HSEsol run on ordered Y₂Se₂.₅Te₀.₅ (C2/m, monoclinic), neutral Te_Se (site 2 of 3), 30-atom cell finished: calculated largest eigenvalue gap in the neighborhood of the Fermi level = 0.739 eV, calculated energy gap between occupied and unoccupied states = 0.739 eV
HSE06 hybrid DFT run on PtS (P42/m), I substituting for S, 1 in 16 finished: calculated largest eigenvalue gap in the neighborhood of the Fermi level = 1.067 eV, calculated energy gap between occupied and unoccupied states = 0.000 eV; vs expt.: undoped PtS (P42/mmc): optical gap 0.8 eV (300 K, direct)
GW (G0W0@r²SCAN) run on hexagonal Mg₃BN₃, Zn_Mg (4-fold site), 16.7% Zn finished: calculated largest eigenvalue gap in the neighborhood of the Fermi level = 2.701 eV, calculated energy gap between occupied and unoccupied states = 2.701 eV
DD-r²SCANH run on GdTaO₄ (P2/c, monoclinic) (remark: doubtful: the step to a band edge, which was taken from another method's bands, may not hold here) finished: calculated largest eigenvalue gap in the neighborhood of the Fermi level = 6.319 eV, calculated energy gap between occupied and unoccupied states = 6.319 eV
r²SCAN+D4 run on Cd₅ZnS₂Te₄ (P1, triclinic), neutral Vac_S (next to 4 Cd), 24-atom cell finished: calculated largest eigenvalue gap in the neighborhood of the Fermi level = 1.103 eV, calculated energy gap between occupied and unoccupied states = 1.103 eV
HSE06 hybrid DFT run on LaAgSeTe (R-3m, rhombohedral), neutral Vac_Ag, 32-atom cell finished: calculated largest eigenvalue gap in the neighborhood of the Fermi level = 2.213 eV, calculated energy gap between occupied and unoccupied states = 0.000 eV
r²SCAN+SOC run on Y₂CS (P6₃/mmc, hexagonal) finished: calculated largest eigenvalue gap in the neighborhood of the Fermi level = 0.313 eV, calculated energy gap between occupied and unoccupied states = 0.313 eV
r2SCAN meta-GGA run on Sb₂Te₃, nanosheet finished: calculated largest eigenvalue gap in the neighborhood of the Fermi level = 0.872 eV, calculated energy gap between occupied and unoccupied states = 0.872 eV
HSE06 hybrid DFT run on Na₂PbCdCl₆ (R3, rhombohedral), neutral Vac_Na (site 1 of 2), 30-atom cell finished: calculated largest eigenvalue gap in the neighborhood of the Fermi level = 3.737 eV, calculated energy gap between occupied and unoccupied states = 0.345 eV, net spin magnetic moment per cell = 1 Bohr magnetons, largest local spin magnetic moment μ_spin = 0.196 Bohr magnetons
HSE06 hybrid DFT run on HgZn₅S₅Se (P3m1, trigonal), P_S (site 5 of 5), 1 in 20 finished: calculated largest eigenvalue gap in the neighborhood of the Fermi level = 1.980 eV, calculated energy gap between occupied and unoccupied states = 0.000 eV
DFT (PBEsol) run on SrTiF₅ (C2/c, monoclinic), neutral Vac_Ti, 28-atom cell finished: calculated largest eigenvalue gap in the neighborhood of the Fermi level = 2.469 eV, calculated energy gap between occupied and unoccupied states = 2.469 eV
HSE06 hybrid DFT run on Mg₃CdZn₄O₈ (P3m1, trigonal), neutral Zn_Mg (site 2 of 3), 48-atom cell finished: calculated largest eigenvalue gap in the neighborhood of the Fermi level = 2.146 eV, calculated energy gap between occupied and unoccupied states = 2.146 eV
HSE06 hybrid DFT run on Hf₃N₄ (C2/m, monoclinic), Zr_Hf (site 2 of 2), 1 in 12 finished: calculated largest eigenvalue gap in the neighborhood of the Fermi level = 1.877 eV, calculated energy gap between occupied and unoccupied states = 1.877 eV; vs expt.: undoped Hf3N4 (cubic (c-Hf3N4), I-43d): band gap 1.8 eV
r²SCAN+D3(BJ)-ATM run on Cd7HgS7Se (Cm), neutral Cd vacancy (site 2 of 5), 32-atom cell (remark: doubtful: the cell isn't fully relaxed) finished: calculated largest eigenvalue gap in the neighborhood of the Fermi level = 1.287 eV, calculated energy gap between occupied and unoccupied states = 0.000 eV
HSE06 hybrid DFT run on BaTiAs2O8 (P-3) finished: calculated largest eigenvalue gap in the neighborhood of the Fermi level = 4.612 eV, calculated energy gap between occupied and unoccupied states = 4.612 eV
DD-RSH-CAM run on chalcopyrite CuAlSe2 (I-42d), C substituting for Se, 12.5% C finished: calculated largest eigenvalue gap in the neighborhood of the Fermi level = 1.756 eV, calculated energy gap between occupied and unoccupied states = 0.687 eV, net spin magnetic moment per cell = 0.000 Bohr magnetons, largest local spin magnetic moment μ_spin = 0.018 Bohr magnetons; vs expt.: undoped CuAlSe2 (I-42d): band gap 2.61 eV (diffuse reflectance)
HSE06+D3(BJ) run on ZnTe (P-3m1, trigonal), neutral Vac_Te, 36-atom cell finished: calculated largest eigenvalue gap in the neighborhood of the Fermi level = 1.847 eV, calculated energy gap between occupied and unoccupied states = 1.847 eV; vs expt.: undoped ZnTe (F-43m): band gap 2.26 eV
r2SCAN meta-GGA run on Ge5Si (P31m), Al substituting for Si, 1 in 6 finished: calculated largest eigenvalue gap in the neighborhood of the Fermi level = 0.237 eV, calculated energy gap between occupied and unoccupied states = 0.000 eV
rVV10 run on Sn3Pt2S10 (C2/m), As substituting for S (site 1 of 5), 1 in 30 finished: calculated largest eigenvalue gap in the neighborhood of the Fermi level = 0.613 eV, calculated energy gap between occupied and unoccupied states = 0.000 eV
HSE03 run on PtGeS2Se (C2/m), neutral Ge-on-Se antisite, 30-atom cell finished: calculated largest eigenvalue gap in the neighborhood of the Fermi level = 1.493 eV, calculated energy gap between occupied and unoccupied states = 1.493 eV
HSE06 hybrid DFT run on Cu₃PSe₄ (Pmn2₁, orthorhombic), Nb_Cu (site 1 of 2), 1 in 12 finished: calculated largest eigenvalue gap in the neighborhood of the Fermi level = 0.689 eV, calculated energy gap between occupied and unoccupied states = 0.689 eV; vs expt.: Cu3PSe4 (Pmn21): optical gap 1.4 eV (at room temperature, by diffuse reflectance, on a powder)
HSE06 hybrid DFT run on LiFeW₂O₈ (C2/c, monoclinic) (remark: not the ground state) finished: calculated largest eigenvalue gap in the neighborhood of the Fermi level = 3.474 eV, calculated energy gap between occupied and unoccupied states = 3.474 eV, largest local spin magnetic moment μ_spin = 4.167 Bohr magnetons; vs expt.: ordered moment 4.2 μB (for Fe, give or take 0.1, the amplitude of a nearly circular cycloid, at 5 K, by neutron diffraction, on a powder)
r2SCAN meta-GGA run on ordered ZnS₀.₈₇₅Se₀.₁₂₅ (P-4m2, tetragonal), In_Zn (site 3 of 4), 6.25% In (remark: doubtful: the moment doesn't fit the electron count, so bands are partly filled on this k-mesh) finished: calculated largest eigenvalue gap in the neighborhood of the Fermi level = 1.702 eV, calculated energy gap between occupied and unoccupied states = 0.000 eV
HSE06 hybrid DFT run on ordered Ga₀.₂Al₀.₈N (Cm, monoclinic) finished: calculated largest eigenvalue gap in the neighborhood of the Fermi level = 4.490 eV, calculated energy gap between occupied and unoccupied states = 4.490 eV